Simulation summary

* AgAu3Zn4 (space group R-3m), applied [0001]–[11-20] shear of +3.38%: HSE03 density of states within about 0.2 eV of the Fermi level 0.222 states/eV per atom, energy relative to the unstrained cell 1.429 meV/atom, shear stress 0.847 GPa
* ZrTiMo2N2 (space group Pm): DFT-r2SCAN density of states within about 0.2 eV of the Fermi level 0.538 states/eV per atom, Drude plasma energy (mean over directions) 4.164 eV, resistivity times mean free path, ρλ (mean over directions) 12.17 10⁻¹⁶ Ω m²
* FePt2 (space group Immm): HLE17 density of states within about 0.2 eV of the Fermi level 0.592 states/eV per atom, mean Fermi velocity 5.004 10⁵ m/s, spin polarisation near the Fermi level -53.83 %, largest spin moment on one atom 3.268 μB
* MgOSc3 (space group Pm-3m): DFT-PBEsol density of states within about 0.2 eV of the Fermi level 0.558 states/eV per atom
* AgPt2Zn (space group I-4m2), in the unit cell of RhPt2Zn: DFT-r2SCAN density of states within about 0.2 eV of the Fermi level 0.495 states/eV per atom, mean Fermi velocity 5.221 10⁵ m/s, Drude plasma energy (mean over directions) 5.606 eV, Drude plasma energy (in the basal plane) 5.250 eV, Drude plasma energy (along c) 6.257 eV, resistivity times mean free path, ρλ (mean over directions) 10.64 10⁻¹⁶ Ω m²
* Ta4CuAu2 (space group Cmmm): DFT-r2SCAN density of states within about 0.2 eV of the Fermi level 0.708 states/eV per atom
* BaPdSiGe2 (space group I4mm), +3% biaxial strain in the (100) plane: DFT-PBEsol density of states within about 0.2 eV of the Fermi level 0.369 states/eV per atom, energy relative to the unstrained cell 14.14 meV/atom, mean in-plane stress, positive in tension 3.446 GPa
* NiPtRu2 (space group P4mm): MS1 density of states within about 0.2 eV of the Fermi level 1.134 states/eV per atom, mean Fermi velocity 4.045 10⁵ m/s
* L12 CrPd3 (space group Pm-3m): MVS (remark: not the ground state) density of states within about 0.2 eV of the Fermi level 1.525 states/eV per atom, mean Fermi velocity 2.443 10⁵ m/s, spin polarisation near the Fermi level 54.77 %, largest spin moment on one atom 3.568 μB
* AlCu2Ti (space group Fm-3m), +3% uniaxial deformation along [110]: DFT-PBEsol density of states within about 0.2 eV of the Fermi level 0.431 states/eV per atom, mean Fermi velocity 4.822 10⁵ m/s, energy relative to the unstrained cell 5.861 meV/atom, uniaxial stress, positive in tension 5.149 GPa
* BaSr2Mg (space group P4mm): DFT-HSE06 density of states within about 0.2 eV of the Fermi level 1.111 states/eV per atom, mean Fermi velocity 2.167 10⁵ m/s
* Ta (space group Im-3m): DFT-PBEsol density of states within about 0.2 eV of the Fermi level 1.330 states/eV per atom, mean Fermi velocity 6.058 10⁵ m/s, Drude plasma energy (mean over directions) 9.091 eV, resistivity times mean free path, ρλ (mean over directions) 4.135 10⁻¹⁶ Ω m² [expt.: plasma energy = 7.2 eV (295 K, Drude fit)]